Calculated properties

crystal  space group  case  experiment  functional  remark  result
In2Al3N3P2  R3m  -  -  PBEsol  -  elastic constant C33 253.0 GPa; elastic constant C44 34.96 GPa; Poisson's ratio (Hill average) 0.320; Vickers hardness (empirical estimate) 6.648 GPa; longitudinal speed of sound in a polycrystal 6.190 km/s; transverse speed of sound in a polycrystal 3.183 km/s
NaSrTeI  R3m  -  -  PBEsol0  -  theoretical band gap 3.92 eV
ordered Hf$_{0.5}$Zr$_{0.5}$Mo$_2$  F$\bar{4}$3m  -  -  mBEEF  -  formation energy -0.14 eV per atom
CdTl2SiSe4  I-42m  -  -  HSE06  -  volume 27.9 Å³ per atom
Rb$_2$LiIrBr$_6$  P$\bar{3}$m1  +2.4% biaxial strain parallel to (11$\bar{2}$0)  -  r²SCAN+SOC  -  volume 31.8 Å³ per atom
Fr₂KYBr₆  Fm3̄m, #225  -  -  MS1  doubtful  hole mass (harmonic mean over directions) 2.074 m_e
Hf$_3$RuCN$_3$  Pm$\bar{3}$m  -  -  HSE06  -  formation energy -1.16 eV per atom
KCuC$_2$  P4$_2$/mmc  -  highest zone-centre phonon 1959 cm⁻¹ (powder, Raman)  HSE06  without LO-TO splitting  highest zone-center phonon frequency 2050 cm⁻¹